First-principles data

1. trigonal RuV₃CN₃ (space group #156): SevenNet-l3i5 (machine-learned potential) wavenumber of the lowest-lying optical phonon at the Brillouin zone centre (negative if imaginary) -83.24 cm^-1
2. trigonal Sc₃C₂Cl (space group #164): PBEsol (remark: without LO-TO splitting) highest-frequency Γ mode without LO–TO splitting 619 cm^-1
3. orthorhombic ordered Mg₀.₂Cd₀.₄Zn₀.₄Te (space group #44), biaxially strained by -1% in the (001) plane: PBEsol lattice parameter a 4.403 Å, b-axis length 4.409 Å, unit-cell edge length c 32.15 Å, density 5.417 g/cm³, average nearest-neighbor distance ⟨dNN⟩ 2.698 Å, d_min(Mg–first shell) 2.763 Å
4. CeIrSi3 (space group I4mm): PBE magnetization M 0.1 μB per atom
5. tetragonal AgHf₂ (space group #139), under an applied pressure of 1.5 GPa: PBEsol V/N 20 A^3/atom
6. HfIr2NiSi4 (space group Pm), +0.8% biaxial strain in the (010) plane: PBE density of states within about 0.2 eV of the Fermi energy 0.520 states/eV per atom, E_strained − E_unstrained 1.186 meV/atom, average in-plane stress (tensile positive) 1.619 GPa
7. orthorhombic FeLiPO₄ (space group #62), biaxially strained by +1.6% in the (100) plane: revPBE (remark: not the ground state) magnetization M 0.6 μB per atom; vs measured: unstrained FeLiPO4 (orthorhombic olivine, Pnma): saturation moment per atom 0.6286 μB (single crystal, in a saturating field, 5 K, pulsed-field magnetization)
8. trigonal SnZrSe₄ (space group #156), under an applied pressure of 1.5 GPa: PBE+D3(BJ) V/N 24 A^3/atom
9. monoclinic Ga₃B₃N₅As (space group #8): MACE-MPA-0 (machine-learned potential) heat of formation -0.3 eV/atom
10. La2MnAlO6 (space group P4/mmm), at 12 GPa: vdW-DF-cx (remark: doubtful) DOS spin polarization near EF -51.66 %, maximum spin magnetic moment on a single atom 2.882 μ_B
11. trigonal In₂S₃ (space group #164), under biaxial strain of +2% in the (0001) plane, other dimensions fixed: PBE+D3(BJ) (remark: doubtful) mean clamped-ion dielectric constant 7.908, orientationally averaged refractive index in the long-wavelength limit 2.812; vs measured: In2S3 (β, I41/amd): electronic permittivity 6.5 (300 K, n-type); In2S3 (γ, P-3m1): refractive index 2.84 (300 K, Sb-doped)
12. KLaTe2 (space group R-3m), -3% uniaxial strain along [1-100], other dimensions held: PBEsol wavenumber of the lowest-lying optical phonon at the Brillouin zone centre (negative if imaginary) 89.36 cm^-1, mean clamped-ion dielectric constant 6.725, orientationally averaged refractive index in the long-wavelength limit 2.593
13. rhombohedral FeBi₂ScO₆ (space group #146), under biaxial strain of +2.25% in the (0001) plane, other dimensions fixed: HSE06 (remark: not the ground state) magnetization M 0.5 μB per atom
14. tetragonal ZnSrO₂ (space group #123): PBEsol c44 59.95 GPa, VRH Poisson's ratio 0.267, longitudinal acoustic velocity (polycrystalline average) 5.994 km s⁻¹, speed of sound (shear waves, polycrystal) 3.381 km s⁻¹, Debye temperature from elastic constants 467.4 K
15. tetragonal AgCoGdB₂ (space group #119), under an applied pressure of 8 GPa: PBEsol relative volume change -4.327 %
16. ZnGeN2 (space group R3m): PBE0 calculated minimum direct band gap 1.026 eV; vs measured: ZnGeN2 (Pna21): band gap 3.4 eV (direct)
17. orthorhombic ordered AlP₀.₈As₀.₂ (space group #44): RPBE hole effective mass (harmonic mean over directions) 0.452 mₑ
18. tetragonal ordered CdSe₀.₂₅Te₀.₇₅ (space group #123): PBE bulk modulus B0 49 GPa
19. tetragonal Pd₆ZrCaB (space group #99): PBEsol heat of formation -0.7 eV/atom
20. monoclinic Ag₂Ni₂F₇ (space group #12): PBE+U V/N 13 A^3/atom
21. InAuSb2 (space group P3m1): SevenNet-l3i5 (machine-learned potential) (remark: doubtful: it relaxed to a cell whose proportions differ from the given one's by over 8%) V/N 34 A^3/atom
22. TaNb3O8 (space group Pmmm), +2% biaxial strain in the (010) plane: WC calculated VBM–CBM gap 0.0 eV
23. arsenopyrite FeAsS: r2SCAN (remark: doubtful) conduction-band effective mass 2.68 mₑ
24. rhombohedral VNb₂HfC₄ (space group #160): LDA (remark: doubtful: it includes the strain energy of another functional's geometry) heat of formation -0.7 eV/atom
25. cubic VCaO₃, under an applied pressure of 6 GPa: r2SCAN density of states within about 0.2 eV of the Fermi energy 0.308 states/eV per atom, DOS spin polarization near EF 43.54 %
26. tetragonal Zr₂CN (space group #123), uniaxially strained by -3% along [001]: PBE calculated VBM–CBM gap 0.0 eV
27. CrTiHfN3 (space group Imm2), -1% biaxial strain in the (001) plane: PBEsol density of states within about 0.2 eV of the Fermi energy 0.345 states/eV per atom, DOS spin polarization near EF -17.83 %, maximum spin magnetic moment on a single atom 1.883 μ_B, E_strained − E_unstrained 3.356 meV/atom, average in-plane stress (tensile positive) -5.381 GPa
28. monoclinic Ta₂ScLuO₈ (space group #3): MACE-MPA-0+D3(BJ) (machine-learned potential) (remark: without LO-TO splitting) highest-frequency Γ mode without LO–TO splitting 810 cm^-1
29. Sr4VMn2O10 (space group I4/mmm): r2SCAN maximum spin magnetic moment on a single atom 3.190 μ_B
30. rhombohedral ordered W₀.₅Mo₀.₅ (space group #146), under biaxial strain of -3.6% in the (101̄0) plane, other dimensions fixed: MACE-MPA-0 (machine-learned potential) E_strained − E_unstrained 88.85 meV/atom, average in-plane stress (tensile positive) -28.32 GPa
31. rhombohedral ordered K₀.₅Na₀.₅SbO₃ (space group #146): PBE V/N 15 A^3/atom
32. trigonal ScLuO₃ (space group #156): SevenNet-0 (machine-learned potential) c11 258.8 GPa, c12 169.3 GPa, c13 115.0 GPa, c33 169.5 GPa, c44 73.58 GPa